- NbTe (P-3m1): rVV10 V/N 23.7 A^3/atom
- Bi2Os2O7 (Fd-3m), +0.75% biaxial strain in the (001) plane: r2SCAN meta-GGA V/N 12.8 A^3/atom
- Co (Fm-3m): GGA-PBEsol V/N 10.4 A^3/atom [lab value: volume 11.17 Å³/atom (diffraction)]
- SnSi4Ge5 (Cm): PET-OMat-S (machine-learned potential) V/N 23.4 A^3/atom
- chalcopyrite-type CuInTe2: DFT-LDA V/N 28.4 A^3/atom [lab value: volume 29.33 Å³/atom (diffraction)]
- ordered In2S2.5Se0.5 (C2, monoclinic): CHGNet 0.3.0+D3(BJ) (machine-learned potential) V/N 22.8 A^3/atom
- nickeline (NiAs) (P63/mmc, hexagonal), -1% biaxial strain in the (0001) plane: GGA-PBEsol V/N 13.8 A^3/atom [lab value: unstrained NiAs (P63/mmc): volume 14.07 Å³/atom (diffraction)]
- Sb3As (R-3m, rhombohedral), -1.5% biaxial strain in the (0001) plane: DFT-LDA V/N 27.2 A^3/atom
- ordered Sn0.5Ge0.5Te (R-3m, rhombohedral), +1.6% biaxial strain in the (0001) plane: GGA-PBEsol V/N 28.8 A^3/atom
- LiLaSn2O6 (Fm-3m, cubic): GGA-PBE V/N 13.4 A^3/atom
- RePt9 (P-6m2, hexagonal), at 12 GPa: GFN1-xTB (tight binding) (remark: doubtful: it relaxed to a cell whose proportions differ from the given one's by over 8%) V/N 16.4 A^3/atom
- InGa5N6 (Cm, monoclinic), +1% biaxial strain in the (001) plane: GGA-PBEsol V/N 12.1 A^3/atom
- PdNiGeSi (Pmm2, orthorhombic): PET-OMat-S (machine-learned potential) V/N 13.9 A^3/atom
- Fe5Co3 (Im-3m, cubic), +0.8% biaxial strain in the (001) plane: EAM (force field) V/N 11.5 A^3/atom
- 6H-SiC (P63mc, hexagonal), +1.2% biaxial strain in the (11-20) plane: EDIP (force field) V/N 10.6 A^3/atom [lab value: unstrained SiC (6-layer polytype, P63mc): volume 10.36 Å³/atom (diffraction)]
- B2 CuPd (Pm-3m, cubic), +1% biaxial strain in the (001) plane: AM05 V/N 12.9 A^3/atom [lab value: unstrained CuPd (Pm-3m): volume 13.34 Å³/atom (diffraction)]